Q: What does PBEsol give for chalcopyrite beryllium silicon nitride (remark: doubtful: it includes the strain energy of another functional's geometry)?
A: The E − E(P-6m2) is -1112 meV/atom.

When BN (P63/mmc) is measured, the Young's modulus is 33.73 GPa (α, ceramic, 298 K, hot-pressed, perpendicular to pressing direction) and the Poisson's ratio is 0.23 (hexagonal). When BN (zincblende, F-43m) is measured, the shear modulus is 410 GPa (ceramic, resonance ultrasound spectroscopy with micromechanics correction).
Q: What does LDA give for hexagonal boron nitride?
A: The E − E(P-6m2) is 2.16 meV/atom, the polycrystalline shear modulus in the Voigt-Reuss-Hill approximation is 95.08 GPa, the modulus of elasticity (Hill average) is 232.1 GPa and the Poisson's ratio ν$_{H}$ in the Hill approximation is 0.221.

Task: estimate the PBE result for cubic NiFe [No. 221] (remark: doubtful: it includes the strain energy of another functional's geometry).
Answer: E − E(P-6m2) 67.65 meV/atom

Q: What does PBEsol give for InGaN2 [I-42d]?
A: The E − E(P-6m2) is -284.4 meV/atom.

Q: What does BLYP give for B2 TiCu [Pm-3m] (started as P4/mmm) (remark: doubtful: it includes the strain energy of another functional's geometry)?
A: The E − E(P-6m2) is -124.7 meV/atom.

Q: What does r2SCAN give for tetragonal ordered Sc$_{0.5}$Al$_{0.5}$N [No. 122]?
A: The E − E(P-6m2) is -33.20 meV/atom.